Computed values

When RbCuZrSe3 (space group Cmcm) (on the r2SCAN+rVV10 structure) is calculated with r2SCAN with spin-orbit coupling, the theoretical E<sub>g</sub> (direct) is 0.47 eV. As measured, it has a band gap of 0.95 eV (diffuse reflectance).
When triclinic CuWO<sub>4</sub> is calculated with BEEF-vdW, the formation energy from the elements is -1.6 eV atom⁻¹. Experimentally, it has a formation enthalpy of -1105 kJ/mol (298 K).
We ran revPBE on gray As (space group R-3m) (remark: it relaxed far from the starting structure) and found that its theoretical band gap is 1.7 eV. In experiments on As (amorphous), the band gap is 1.18 eV (300 K).
When Cs2TlAgBr6 (space group Fm-3m, #225) is calculated with r2SCAN+rVV10, the formation energy from the elements is -1.2 eV atom⁻¹.